DFT results

At the LDA (VWN) level, orthorhombic Ti$_3$CN$_2$ (Cmcm, orthorhombic) (remark: doubtful: it includes the strain energy of another functional's geometry) shows a total energy with respect to the Cmmm-ordered phase of -0.382 meV atom⁻¹.
According to MACE-MPA-0 (machine-learned potential), wurtzite SiGe (P6$_3$mc, hexagonal) has a wavenumber of the lowest-lying optical phonon at the Brillouin zone centre (negative if imaginary) of 91.36 cm⁻¹.
At the PBEsol level, Mg4Ge2SnSiN8 (P1) shows a theoretical direct band gap of 2.429 eV.
At the rVV10 level, GeSb2S4 (R-3m) shows a formation energy per atom of -0.12 eV per atom.
According to HSEsol, a sheet of HfZrSe4 (+2.4% uniaxial strain in its plane, at right angles to a shortest lattice vector) has a theoretical direct band gap of 1.076 eV.
At the mBJ level, cubic Sr$_2$TiMnO$_6$ (Fm$\bar{3}$m, cubic) (shear strain of +5.4% between the [001] and [110] directions) shows a net spin moment of 0.30 μB/atom.
According to r2SCAN, orthorhombic Mg$_2$ZnHgSTe$_3$ (Pmm2, orthorhombic) (-0.5% isotropic strain within the (001) plane) has a CBM effective mass of 0.15 m₀.
At the r2SCAN level, B1 MgO shows a ΔE relative to the WZ phase of -114.1 meV atom⁻¹.
According to rev-vdW-DF2, Cr2AsBr2I (Pmm2) has a density ρ of 5.145 g/cm^3, an average nearest-neighbor distance of 2.534 Å, a unit-cell parameter a of 3.707 Å, a lattice parameter b of 5.444 Å, a c-axis lattice parameter of 7.447 Å and an average As-site bond length (2 nearest neighbors) of 2.452 Å.
At the RPBE level, tetragonal InPS$_4$ (I$\bar{4}$, tetragonal) (uniaxial [100] strain of +3%) shows a hole effective mass (harmonic mean over directions) of 1.038 m₀.
At the PBE+U level, monoclinic CaMn$_4$O$_7$ (C2/c, monoclinic) shows a largest on-site spin moment of 3.990 Bohr magnetons.
According to PBEsol, monoclinic Ga$_2$O$_3$ has an average volume per atom of 10.7 Å³/atom. In the lab, Ga2O3 (C2/m) shows a volume of 10.44 Å³/atom (273 K, diffraction).
According to PBE, monoclinic TaNbC$_2$ (Cm, monoclinic) has an average volume per atom of 11.2 Å³/atom.
According to PBE, cubic Cr$_3$GaO (Pm$\bar{3}$m, cubic) (at 15 GPa) has an average volume per atom of 10.6 Å³/atom.
At the PW91 level, a 2D sheet of WMoTe$_4$ (remark: doubtful) shows a CBM effective mass of 0.51 m₀.
According to PBEsol, a 2D sheet of SnSSe (remark: doubtful) has an IP of 5.88 eV.